[SevenNet-0 (machine-learned potential)] rock-salt niobium(IV) carbide: mean atomic volume = 11 Å3/atom; vs lab value: volume = 11.16 Å³/atom (diffraction)
[DFT (LDA)] W3GeSi5(001) slab (C2), 19.9 Å film (remark: doubtful: it includes the strain energy of another functional's geometry): γ_surf = 2.2 J/m2